Simulation summary

crystal  symmetry  system  experimental value  theory  atomic volume [A^3/atom]
HfSi4CGe4  R3m, No. 160  at a pressure of 7.5 GPa  -  r2SCAN  17.8
alpha-diplatinum silicide  -  -  volume = 15.49 Å³/atom (diffraction)  LDA  15.0
CuBiS2  P3m1  at 6 GPa  CuBiS2 (Pnma) at ambient pressure: volume = 21.81 Å³/atom (diffraction)  PBEsol  20.7
Pb2CGe  P-4m2  -  -  r2SCAN  25.0
Sr2MnVO5  Ima2  -  -  PBE+U  14.7
Si5GeN8  Cc, No. 9  (001) in-plane biaxial strain of -1%  -  CHGNet 0.3.0 (machine-learned potential)  10.8
LiNbS3  R-3c, No. 167  at a pressure of 16 GPa  -  PBEsol  16.3
In3Ga3AlSb7  R3m, No. 160  uniaxial strain ∥ [0001]: -1%  -  PBE  32.6
SiSn  Pmma  -  -  LAK  28.1
LuSi2TaO8  I-4  +1.2% biaxial strain in the (001) plane  -  PBE  10.1
8H-silicon carbide  -  (0001) in-plane biaxial strain of +3%  unstrained SiC (8-layer polytype, P63mc): volume = 10.34 Å³/atom (diffraction)  GFN1-xTB (tight binding)  11.8
Au2In2SeS3  C2  -  -  r2SCAN  25.5
rutile germania  -  uniaxial strain ∥ [001]: -0.75%  unstrained GeO2 (P42/mnm): volume = 9.23 Å³/atom (diffraction)  PET-OMAD-S (machine-learned potential)  9.4
ScGe2SbTe5  P3m1, No. 156  (0001) in-plane biaxial strain of -1%  -  LDA  27.3
Pb3SnRu2O9  P4/mmm, No. 123  (110) in-plane biaxial strain of +1.5%  -  SevenNet-0 (machine-learned potential)  13.4
Zn3PbO4  R3m, No. 160  -  -  rev-vdW-DF2  13.6
TaWMo6  Pm, No. 6  -  -  EAM (force field)  15.9
SnPb3S4  Cmmm, No. 65  at a pressure of 2 GPa  -  LDA  24.2
TiMo3Co8  P-4m2  -  -  EAM (force field)  13.1
AgYO2  R-3m, No. 166  -  -  PBEsol  13.8
Zr3Pt  P63/mmc, No. 194  -  -  PBE  20.6
CdTiN2  R-3m, No. 166  (0001) in-plane biaxial strain of +0.8%  -  PBEsol  11.3
Ni4FeRu3  R-3m, No. 166  at a pressure of 7.5 GPa  -  PBE  11.9
LaBiTi2O6  P4/mmm, No. 123  -  -  PET-OMat-S (machine-learned potential)  12.6